Q: What does DFT-PBEsol give for W3Re (P2/m) (+2% biaxial strain in the (001) plane)?
A: The atomic volume is 15.8 Å^3/atom.

Task: estimate the PBE+D3(BJ) result for NbWS2Se2 (No. 156).
Answer: atomic volume 19.2 Å^3/atom

Task: estimate the PET-MAD-S 1.6 (machine-learned potential) result for SnNbCa2O6 (No. 87) (at 7.5 GPa).
Answer: atomic volume 12.0 Å^3/atom

Task: estimate the PW91 result for Cu4KAs2 (No. 166) (-1.5% biaxial strain in the (0001) plane).
Answer: atomic volume 17.9 Å^3/atom

Q: What does SevenNet-0 (machine-learned potential) give for Ti2ZrSr3O9 (No. 164) (+1.5% uniaxial strain along [0001])?
A: The atomic volume is 13.2 Å^3/atom.

Q: What does DFT-PBE give for ReNbSi4 (No. 12) (+0.8% biaxial strain in the (001) plane)?
A: The atomic volume is 14.0 Å^3/atom.

Q: What does PBE+D3(BJ) give for PtSnS4 (No. 12) (+2% biaxial strain in the (100) plane)?
A: The atomic volume is 20.6 Å^3/atom.

Task: estimate the SevenNet-0 (machine-learned potential) result for Al2GeSiO7 (No. 8).
Answer: atomic volume 10.8 Å^3/atom

Q: What does MACE-MPA-0 (machine-learned potential) give for CdZnTe2 (P3m1)?
A: The atomic volume is 33.2 Å^3/atom.

Q: What does PET-OMat-S (machine-learned potential) give for hexagonal Gd2O3 (+1% biaxial strain in the (0001) plane)?
A: The atomic volume is 14.6 Å^3/atom.
Experimentally, unstrained Gd2O3 (Ia-3) has a volume of 15.70 Å³/atom (diffraction).

Task: estimate the DFT (LDA) result for In4SbAs3 (P-43m).
Answer: atomic volume 28.9 Å^3/atom

Task: estimate the DFT-r2SCAN result for Sn2PbBaO6 (No. 123).
Answer: atomic volume 13.8 Å^3/atom

Q: What does PBE+U give for NiLi5OF5 (No. 123)?
A: The atomic volume is 8.6 Å^3/atom.

Task: estimate the DFT-PBEsol result for SnPbSe2 (No. 166).
Answer: atomic volume 27.2 Å^3/atom

Task: estimate the DFT-PBEsol result for CoPt2Ni (Cm) (-1.5% uniaxial strain along [100]).
Answer: atomic volume 12.9 Å^3/atom

Q: What does MACE-MPA-0 (machine-learned potential) give for WTiN2 (No. 187)?
A: The atomic volume is 9.8 Å^3/atom.

Task: estimate the DFT-PBE result for W5TaN6 (No. 12).
Answer: atomic volume 10.2 Å^3/atom

Q: What does DFT-PBEsol give for In2CTe (No. 160) (-2% biaxial strain in the (0001) plane)?
A: The atomic volume is 23.5 Å^3/atom.

Q: What does MACE-MPA-0 (machine-learned potential) give for ordered Y3In0.5Ga0.5N4 (No. 12) (+1.6% uniaxial strain along [010])?
A: The atomic volume is 14.0 Å^3/atom.

Q: What does DFT-PBEsol give for ordered Mo0.5W0.5AlN2 (No. 156) (-1.5% uniaxial strain along [0001])?
A: The atomic volume is 11.0 Å^3/atom.

Task: estimate the DFT-PBE result for ZrO2 (No. 225) (at 16 GPa).
Answer: atomic volume 10.5 Å^3/atom
In the lab, ZrO2 (Fm-3m) at ambient pressure shows a volume of 10.99 Å³/atom (diffraction).

Q: What does r2SCAN+D3(BJ) give for In3Cu2 (No. 12) (at 7.5 GPa)?
A: The atomic volume is 17.4 Å^3/atom.

Q: What does AM05+U give for CuYOS (No. 25) (at 15 GPa)?
A: The atomic volume is 14.7 Å^3/atom.

Q: What does SevenNet-l3i5 (machine-learned potential) give for Ga4Cu4NiIr (No. 99)?
A: The atomic volume is 13.3 Å^3/atom.

Q: What does PBEsol+D3(BJ) give for cubic perovskite AlLaO3 (+0.8% biaxial strain in the (001) plane)?
A: The atomic volume is 10.7 Å^3/atom.
When unstrained AlLaO3 (Pm-3m) is measured, the volume is 11.08 Å³/atom (diffraction).

Task: estimate the DFT-r2SCAN result for ZnAg2SiH8 (No. 156).
Answer: atomic volume 14.2 Å^3/atom

Q: What does DFT-PBEsol give for ordered Sc0.125Ga0.125Al0.75N (No. 12) (-0.75% biaxial strain in the (100) plane)?
A: The atomic volume is 8.8 Å^3/atom.

Q: What does DFT (LDA) give for Ge2Al2S5 (No. 164)?
A: The atomic volume is 18.0 Å^3/atom.

Q: What does r2SCAN+rVV10 give for RbVCrO6 (Imma) (at 2 GPa)?
A: The atomic volume is 12.6 Å^3/atom.

Task: estimate the DFT-PBEsol result for SnRuSr2O6 (No. 87) (at 10 GPa).
Answer: atomic volume 12.0 Å^3/atom

Q: What does MACE-MPA-0 (machine-learned potential) give for Ge6C5 (C2/m)?
A: The atomic volume is 12.7 Å^3/atom.

Task: estimate the DFT-PBEsol result for B19 IrMo.
Answer: atomic volume 14.5 Å^3/atom
Experimentally, IrMo (Pmma) has a volume of 14.64 Å³/atom (diffraction).